crystal  space group  method  remark  daylight transmittance of a metal's 10 nm film by DMFT [%]  paramagnet's gap in DMFT's optics [eV]  weight of the conductivity under 0.5 eV by DMFT, as a share of the bands' [%]  absorption coefficient at 5000 nm by DMFT [per μm]  reflectance at 5000 nm by DMFT [%]  solar absorptance of a flat surface by DMFT [%]  measured
Mn₂MgLiGeAs  No. 25  r2SCAN+DMFT at 600 K with no U on the anions and a fixed double counting  as a metal, which may be false  41  0.0  41  9.9  61  59  -
full-Heusler GaFeCo₂  -  r2SCAN+DMFT at 600 K with a fixed double counting  -  24  0.0  55  19.8  78  38  band gap = 0 eV (metallic, no gap)
SnCo₂Hf₂Sb  No. 150  r2SCAN+DMFT at 600 K with no U on the anions and a fixed double counting  -  22  0.0  104  9.4  61  47  -
Al₂Co₃Mn  No. 123  r2SCAN+DMFT at 600 K with a fixed double counting  -  24  0.0  67  22.0  80  42  -